crystal  symmetry  case  functional  remark  result  lab value
Na3NbO4  I-43m  -  HSE06  -  theoretical least direct gap 5.75 eV  -
PbGdFeTiO$_{6}$  P2$_{1}$  -  HSE06, on the structure from r²SCAN  -  electronic permittivity in HSE06 5.79  -
CdInGaSnN$_{4}$  Pc  -  r²SCAN+rVV10  -  net magnetic moment 0.00 μB/atom  -
HfBeSi  P6$_{3}$/mmc  -  r2SCAN  -  shear modulus 127 GPa; Young's modulus 298 GPa  -
Na$_{5}$AgP$_{6}$O$_{18}$  P1  -  HSE06  -  theoretical band gap 5.39 eV  -
CdZn$_{3}$Ni$_{4}$Pd$_{2}$Pt$_{2}$O$_{16}$  C2  -  r²SCAN+U  -  volume 11.2 Å³/atom  -
Zn$_{2}$SnAs$_{2}$I$_{2}$  P$\bar{4}$m2  temperature: 600, bands: hse06, carriers: electrons, doping: 19  r²SCAN's bands fitted to HSE06's (with spin-orbit coupling)  -  band gap of the bands used, in HSE06 with spin-orbit coupling 1.55 eV  -
TiAl$_{5}$  Cmmm  -  r2SCAN  -  density 3.21 g/cm³; energy above competing phases 79 meV/atom; cohesive energy 3.99 eV/atom; states at Fermi level 0.66 per eV per atom  -
MgZnSi$_{2}$P$_{4}$  P2$_{1}$  -  r²SCAN+rVV10  -  net magnetic moment 0.00 μB/atom  -
alpha-PbO2-type SnO2  Pbcn  -  HSE06  -  theoretical least direct gap 3.22 eV; density 7.07 g/cm³; energy above competing phases 19 meV/atom  SnO2 (Pbcn): band gap = 3.74 eV (film, optical transmission); SnO2 (cassiterite, P42/mnm): density = 7 g/cm³ (synthetic)
Sc$_{2}$B$_{2}$Se  R$\bar{3}$m  -  r2SCAN  -  density 4.61 g/cm³; energy above competing phases 141 meV/atom; cohesive energy 5.74 eV/atom; states at Fermi level 0.34 per eV per atom  -
Mg$_{2}$MnTi$_{3}$O$_{8}$  R3m  u: 3.0, double counting: following, bands: pbesol, kelvin: 600  PBEsol+DMFT at 600 K with U = 3 eV  with mostly assumed scattering  paramagnet's power factor at 600 K by DMFT 8.7 μW/(cm K²); paramagnet's electronic thermal conductivity at 600 K by DMFT 4.5 W/(m K)  -